Calculated properties

crystal	symmetry	system	lab value	theory	remark	result
K$_2$NiAs$_2$	Cmcm	-	-	HSE06 with spin-orbit coupling	-	calculated bandgap 1.40 eV
Cs$_3$AsF$_6$	C2/m	-	-	r2SCAN meta-GGA	-	heat of formation -2.63 eV/atom
Ba(CN)$_2$	Pnma	-	-	HSE06 hybrid DFT	-	calculated bandgap 6.46 eV
Ba$_2$SrZr$_3$O$_9$	P6$_3$/m	-	-	r2SCAN meta-GGA	-	magnetic moment 0.00 μB/atom
RbCo(SO$_4$)$_2$	P$\bar{1}$	-	-	r2SCAN+U	-	magnetic moment 0.00 μB/atom
FeVF$_6$	P2/c	-	-	r2SCAN+rVV10	-	magnetic moment 0.00 μB/atom
SrLaCoO4	C2/m	-	-	r2SCAN+U	-	energy relative to competing phases -31 meV per atom
GdNb$_2$Mo$_2$H$_5$	I4/mmm	-	-	r2SCAN meta-GGA	-	magnetic moment 0.73 μB/atom
GdNbIr$_2$Sb$_2$	I$\bar{4}$2d	-	-	r2SCAN meta-GGA	-	heat of formation -0.86 eV/atom
ZnIn2S4	I-42d	-	ZnIn2S4 ((III)a layered polytype, R3m): density 4.38 g/cm³	DFT (PBE)	-	density 4.17 g/cc; energy relative to competing phases 56 meV per atom; atomisation energy per atom 3.15 eV/atom
TcRhSi$_2$	Pmn2$_1$	-	-	r2SCAN meta-GGA	-	density 7.80 g/cc; energy relative to competing phases 117 meV per atom; atomisation energy per atom 5.83 eV/atom; electronic density of states at the Fermi level N(E$_F$) 0.30 per eV per atom
Cs$_2$CuMnCl$_6$	C2/m	-	-	r2SCAN+U+rVV10	-	heat of formation -1.69 eV/atom
niobium dioxide (NbO$_2$)	P2$_1$/c	-	-	r2SCAN+rVV10	-	largest local moment 0.32 μB; μ$_{0M}$ 0.00 T; magnitude of the spin polarisation P at the Fermi energy 0.0 %; energy by which FM order is favored over the best competing order -29 meV per magnetic atom
uranyl hydroxide (UO$_2$(OH)$_2$)	R$\bar{3}$m	-	UO2(OH)2 (β, Pbca): density 5.67 g/cm³	r2SCAN+rVV10	-	density 6.59 g/cc; atomisation energy per atom 5.47 eV/atom
Li$_2$HgSn	Fm$\bar{3}$m	-	-	r2SCAN meta-GGA	-	density 7.44 g/cc; energy relative to competing phases 21 meV per atom; atomisation energy per atom 2.06 eV/atom; electronic density of states at the Fermi level N(E$_F$) 0.30 per eV per atom
(113)-oriented NbMoB$_2$ surface	Amm2	-	-	r2SCAN meta-GGA	-	surface formation energy 3.23 J m⁻²
Li$_3$SmBi$_2$	P$\bar{3}$m1	-	-	r2SCAN meta-GGA	-	density 7.01 g/cc; energy relative to competing phases -21 meV per atom; electronic density of states at the Fermi level N(E$_F$) 0.02 per eV per atom
La$_2$GaGe$_2$	Cmcm	-	-	r2SCAN meta-GGA	-	heat of formation -0.85 eV/atom
Na4SrSeI4	I4/mmm	-	-	HSE06 hybrid DFT	-	calculated minimum direct band gap 3.78 eV
SrCa$_3$Cu	Cmcm	-	-	r2SCAN meta-GGA	-	density 2.38 g/cc; energy relative to competing phases 13 meV per atom; atomisation energy per atom 2.43 eV/atom; electronic density of states at the Fermi level N(E$_F$) 0.83 per eV per atom
NaAs	P2$_1$2$_1$2$_1$	-	-	HSEsol	-	calculated minimum direct band gap 1.21 eV; density 3.44 g/cc; energy relative to competing phases 5 meV per atom
PbCu(OH)$_4$	Pc	-	-	r2SCAN+rVV10	the magnetic order is undecided	magnetic moment 0.10 μB/atom
KSrBi	P4/nmm	-	-	DFT (PBE)	-	atomic volume 46.9 Å³/atom
LiCr$_2$B$_3$	P6$_3$/mmc	-	-	r2SCAN meta-GGA	-	magnetic moment 0.00 μB/atom
RbAc$_2$AsS$_2$	P$\bar{3}$m1	-	-	r2SCAN+rVV10	-	heat of formation -2.04 eV/atom
Fe$_2$Ir	I4/mmm	-	-	r2SCAN meta-GGA	-	atomic volume 13.0 Å³/atom
OsGeP$_4$	C2/c	-	-	r2SCAN meta-GGA	-	heat of formation -0.32 eV/atom
LuAlSe$_3$	Pnma	-	-	r2SCAN+rVV10	-	atomic volume 27.1 Å³/atom
SrLa$_2$Se$_4$	I$\bar{4}$2d	-	-	HSE06 hybrid DFT	-	calculated minimum direct band gap 2.64 eV
ScZr$_2$Si$_3$	Cmcm	-	-	DFT (PBE)	-	density 4.84 g/cc; energy relative to competing phases 8 meV per atom; atomisation energy per atom 5.93 eV/atom; electronic density of states at the Fermi level N(E$_F$) 0.49 per eV per atom
calcium sulphate (CaSO$_4$)	P6$_4$22	-	volume 14.72 Å³/atom (diffraction)	DFT (PBE)	-	atomic volume 15.3 Å³/atom
Fe$_2$RhB	Cmcm	double counting: fixed, kelvin: 600	-	PBEsol+DMFT at 600 K with a fixed double counting	-	magnetic-ion character at the poorer band edge in DMFT, set to 0 if gapless or if a wide band determines the gap 0.0 %; mean persistent Fe moment (DMFT) 2.1 μB